Computed values

## 3R-S2W, uniaxial strain ∥ [1-100]: +1.5%
HSE06+D3 results
calculated bandgap energy: 1.66 eV
observed: unstrained S2W (3R, R3m): optical gap = 2.07 eV

## O2Pb (No. 225), at 4.5 gigapascals
DFT (LDA) results
V/N: 11.8 Å^3/atom
observed: O2Pb (P42/mnm) at ambient pressure: volume = 13.88 Å³/atom (diffraction)

## AlGe3MoV (No. 8)
r2SCAN+SOC results
formation enthalpy: -0.12 eV/atom

## Ba3BiNa3Sb2 (No. 189)
DFT (r2SCAN) results
V/N: 36.0 Å^3/atom

## Ge4NiZr (No. 123)
PET-OMat-S (machine-learned potential) results
wavenumber of the lowest-lying optical phonon at the Brillouin zone centre (negative if imaginary): 94.38 cm⁻¹

## Ga2SiSe (I-42d), +4.5% shear strain between [100] and [001]
DFT (r2SCAN) results
strong optical absorption onset E_onset at 10 μm⁻¹: 2.029 eV
R(589 nm): 40.90 %
refractive index at 589 nm: 4.444
k (589 nm): 0.664
refractive index at 193 nm: 1.315
k (193 nm): 2.560

## Cu2Pd2Sn (No. 12), +3% biaxial strain in (001), no Poisson relaxation
DFT-PBEsol results
R(589 nm): 55.23 %
refractive index at 589 nm: 1.829
k (589 nm): 2.888
refractive index at 193 nm: 1.449
k (193 nm): 1.860

## CdIn6Sr2 (No. 164)
r2SCAN+rVV10+SOC results
V/N: 27.3 Å^3/atom

## Al2NbRh2W (No. 44)
DFT (r2SCAN) results
formation enthalpy: -0.46 eV/atom

## Cu2UF6 (P321)
DFT (r2SCAN) results
V/N: 12.2 Å^3/atom

## AlAsCo2Ta2 (No. 122), using the Ta2Co2AlSb cell parameters
hybrid DFT (HSE06) results
mean nearest-neighbor separation: 2.496 Å
mean bond length between the As site and its 4 nearest neighbours: 2.479 Å

## Fe4IrPd3 (No. 123)
hybrid DFT (HSE06) results
net spin moment: 1.92 μ_B/atom